{"compound": "monoclinic Ba2S4Sn", "space_group": "#11", "method": "PET-OMat-S (machine-learned potential)", "volume [Å³/atom]": 30.9, "experiment": "Ba2S4Sn (Pna21): volume 29.54 Å³/atom (diffraction)"}
{"compound": "NbRuC", "space_group": "P3m1", "method": "DFT-LDA", "volume [Å³/atom]": 12.4}
{"compound": "hexagonal AgAl2B6", "space_group": "#191", "method": "TM", "volume [Å³/atom]": 9.0}
{"compound": "cubic Ag3Mg4Sc", "space_group": "#229", "method": "DFT (r2SCAN)", "volume [Å³/atom]": 19.4}